{"compound": "KCN (potassium cyanide)", "space_group": "Cc", "system": "under 2 GPa pressure", "method": "r²SCAN", "threshold energy for strong absorption (10 per micrometer) [eV]": 6.516, "reflectance at 589 nm [%]": 4.812, "refractive index at 589 nm": 1.562, "imaginary refractive index (589 nm)": 0.000, "refractive index at 193 nm": 1.923, "imaginary refractive index (193 nm)": 0.128, "measured": "KCN (cubic, Fm-3m) at ambient pressure: refractive index 1.41 (at 589 nm)"}
{"compound": "YSc2AlN4", "space_group": "C2/m", "method": "PET-OMat-S (machine-learned potential)", "remark": "without LO-TO splitting", "highest Γ-point phonon frequency [cm-1]": 651}
{"compound": "Mg3HgZn3O7", "space_group": "R3m", "method": "r²SCAN", "directionally averaged hole effective mass (harmonic mean) [m_0]": 0.671}
{"compound": "Y5Cu4Ga", "space_group": "P4/mmm", "method": "PET-MAD-S 1.6 (machine-learned potential)", "lowest ω_opt(Γ) (< 0 if imaginary) [cm-1]": 39.90}
{"compound": "LaMoO4", "space_group": "I41/a", "method": "PET-OMat-S (machine-learned potential)", "elastic stiffness constant C11 [GPa]": 150.8, "elastic stiffness constant C12 [GPa]": 125.0, "elastic stiffness constant C13 [GPa]": 68.45, "elastic stiffness constant C33 [GPa]": 141.3, "elastic stiffness constant C44 [GPa]": 31.96}
{"compound": "CuPt-ordered InAs0.5Sb0.5", "method": "PBEsol", "formation enthalpy [eV per atom]": -0.1}
{"compound": "Ta7Ni", "space_group": "I4/mmm", "method": "EAM (force field)", "mean atomic volume [Å3/atom]": 17}
{"compound": "PtPd2NiGe4", "space_group": "Pm", "system": "+4.5% [001] uniaxial strain, lateral dimensions fixed", "method": "r²SCAN", "electronic DOS in a window of about ±0.2 eV centered on the Fermi energy [states/eV per atom]": 0.329, "E(ε) − E(0) [meV per atom]": 17.47, "tension-positive uniaxial stress [GPa]": 7.682}
{"compound": "CO2 (carbon dioxide)", "space_group": "R-3c", "system": "under 3 GPa pressure", "method": "HSE06+D3", "mean atomic volume [Å3/atom]": 12, "measured": "CO2 (Pa-3) at ambient pressure: volume 14.82 Å³/atom (150 K, diffraction)"}
{"compound": "PdRuF6", "space_group": "P3", "method": "SevenNet-0 (machine-learned potential)", "formation enthalpy [eV per atom]": -1.4}
{"compound": "Zr6AgZn", "space_group": "Pm-3", "method": "PET-OMat-S (machine-learned potential)", "mean atomic volume [Å3/atom]": 21}
{"compound": "MoNiAg2Al6", "space_group": "Amm2", "system": "uniaxial [100] strain of -2%", "method": "vdW-DF-cx", "electronic DOS in a window of about ±0.2 eV centered on the Fermi energy [states/eV per atom]": 0.342}
{"compound": "W2Pt2AlCu", "space_group": "P21/m", "system": "(001) plane strained biaxially by -3%", "method": "r²SCAN", "strain component in the direction normal to (001) [%]": 3.280}
{"compound": "Co4AgRu5", "space_group": "P4/mmm", "method": "SevenNet-0 (machine-learned potential)", "mean atomic volume [Å3/atom]": 13}
{"compound": "Mg3Hg3Se4Te2", "space_group": "P3m1", "method": "PBEsol", "B0 [GPa]": 45}
{"compound": "Co6PtGe4", "space_group": "P3m1", "system": "+3% biaxial strain in the (0001) plane", "method": "TASK", "electronic DOS in a window of about ±0.4 eV centered on the Fermi energy [states/eV per atom]": 0.878, "spin polarization around the Fermi energy [%]": -64.98, "maximum spin magnetic moment on a single atom [Bohr magnetons]": 2.010}
{"compound": "Ir4CoAl5", "space_group": "P4/mmm", "system": "+2.4% (001) biaxial strain, out-of-plane dimension fixed", "method": "PBEsol+DMFT", "long-time d-shell moment in the paramagnet (maximum over sites) [Bohr magnetons]": 0.319, "largest equal-time local magnetic moment of any d shell [Bohr magnetons]": 1.373, "quasiparticle mass enhancement": 1.424}
{"compound": "thiourea (CH4N2S)", "space_group": "Pnma", "system": "under 1.5 GPa pressure", "method": "r2SCAN+D4", "mean atomic volume [Å3/atom]": 10, "measured": "CH4N2S (Pnma) at ambient pressure: volume 11.27 Å³/atom (diffraction)"}
{"compound": "NiTa2O6 (nickel tantalate)", "space_group": "P-421m", "method": "r²SCAN", "formation enthalpy [eV per atom]": -2.7}
{"compound": "Si2H8NO2P", "space_group": "P21/c", "method": "r2SCAN+D3(BJ)-ATM", "remark": "doubtful", "directionally averaged hole effective mass (harmonic mean) [m_0]": 4.366}
{"compound": "SrMgPd2Cd", "space_group": "I-4m2", "method": "HSE06", "B0 [GPa]": 60}
{"compound": "WMoC", "space_group": "Pca21", "system": "uniaxial [001] strain of +0.8%", "method": "MACE-MPA-0 (machine-learned potential)", "mean atomic volume [Å3/atom]": 13}
{"compound": "SrGeF", "space_group": "R-3m", "system": "under +6.75% shear between [1-100] and [11-20]", "method": "MGGAC", "directionally averaged hole effective mass (harmonic mean) [m_0]": 0.882}
{"compound": "Ag5F4I", "space_group": "I4/m", "system": "(001) plane strained biaxially by +0.75%", "method": "HSE06", "theoretical lowest direct band-gap energy E_dir [eV]": 2.225, "E(ε) − E(0) [meV per atom]": 0.513, "average of the two in-plane principal stresses (tension taken as positive) [GPa]": 0.733}